Simulation summary

r²SCAN+rVV10 run on Hf3NbO8 (P-4m2) finished: volume = 11 Å³/atom
DFT (PBEsol) run on triiron boride (Fe3B) (Cmcm) finished: formation energy = -0.3 eV/atom
PBE+U run on K2LiMnF6 (I4/mmm) finished: volume = 14 Å³/atom
DFT (PBE) run on Ni3Al4 (C2/m), -2% strain applied along the [010] axis finished: calculated band gap = 0.0 eV
PBEsol+U run on LaYV2O6 (P4/mmm) (remark: not the ground state) finished: density of states within about 0.2 eV of the Fermi level = 0.629 states/eV per atom
EAM (force field) run on TiTaCu2 (Pmm2) (remark: doubtful: it relaxed to a cell whose proportions differ from the given one's by over 8%) finished: lowest optical phonon at the zone centre (negative if imaginary) = 14.09 cm⁻¹
PET-OMat-S (machine-learned potential) run on CrNiB8 (C2/m) (remark: without LO-TO splitting) finished: highest zone-center phonon = 895 cm-1
PET-MAD-S 1.6 (machine-learned potential) run on BaSrTi2O6 (Amm2), +1.5% biaxial strain in the (001) plane finished: energy relative to the unstrained cell = 5.112 meV/atom, mean in-plane stress, positive in tension = 4.313 GPa
SCAN run on PdNiSi2 (Pmn2_1), under biaxial strain of +1% in the (100) plane, other dimensions fixed finished: density of states within about 0.2 eV of the Fermi level = 0.262 states/eV per atom
DFT (PBE) run on Zr2OsCu (P4/mmm), -1.6% uniaxial strain along [110] (remark: doubtful: the differences between the cells may be largely numerical noise or rounding) finished: density of states within about 0.2 eV of the Fermi level = 0.802 states/eV per atom, mean Fermi velocity = 3.235 10⁵ m/s
r2SCAN meta-GGA run on Nb2Cr2CN (P4mm), (001) in-plane biaxial strain of -0.75% finished: density of states within about 0.2 eV of the Fermi level = 0.381 states/eV per atom, energy relative to the unstrained cell = 2.674 meV/atom, mean in-plane stress, positive in tension = -5.220 GPa
GLLB-SC run on WMo3S6Se2 (Pm), +0.5% uniaxial strain along [010] finished: calculated smallest direct gap = 1.783 eV
PBE0@PBE run on wurtzite cadmium(II) telluride (P6_3mc) finished: calculated smallest direct gap = 1.986 eV [lab value: CdTe (P63mc): band gap = 1.47 eV (film, UV-Vis absorption)]
SCAN run on KLiTa2O6 (R32) (remark: doubtful: it includes the strain energy of another functional's geometry) finished: formation energy = -2.9 eV/atom
DFT (PBEsol) run on Sr2HfSnO6 (Fm-3m) finished: formation energy = -2.9 eV/atom
DFT-LDA run on Zn4Se3Te (P3m1) finished: hole mass (harmonic mean over directions) = 0.236 m_e
vdW-DF-cx run on CdCoF4 (Cmmm) (remark: without LO-TO splitting) finished: highest zone-center phonon = 483 cm-1
DFT (PBEsol) run on Cs2RbI3 (I4/mmm), +3% strain applied along the [001] axis finished: volume = 55 Å³/atom
GFN1-xTB (tight binding) run on cubic gallium mononitride finished: volume = 13 Å³/atom [lab value: GaN (P63mc): volume = 11.52 Å³/atom (diffraction)]
DFT (PBEsol) run on MgHgSe2 (R3m) finished: lowest optical phonon at the zone centre (negative if imaginary) = 30.92 cm⁻¹
DFT (PBEsol) run on ordered Hf0.5Zr0.5O2 (P2_1) finished: lattice constant a = 5.034 Å, lattice constant b = 5.055 Å, lattice constant c = 5.240 Å, density = 8.311 g/cm³, mean distance to the nearest neighbour = 2.064 Å, β of the conventional cell = 90.02 °
DFT (PBE) run on ordered Co2Ge0.5Si0.5 (P-6m2) finished: formation energy = -0.2 eV/atom
DFT (PBE) run on Sc3V3Tl2C2 (P-4m2), -1% biaxial strain in the (110) plane finished: lattice constant a = 4.338 Å, lattice constant c = 8.486 Å, density = 7.493 g/cm³, mean distance to the nearest neighbour = 2.294 Å, shortest distance from Sc to its first shell of neighbours = 2.169 Å, longest distance from Sc to its first shell of neighbours = 2.225 Å
DFT (PBE) run on ilmenite sodium metaantimonate, (0001) in-plane biaxial strain of +1.2% (remark: without LO-TO splitting) finished: highest zone-center phonon = 611 cm-1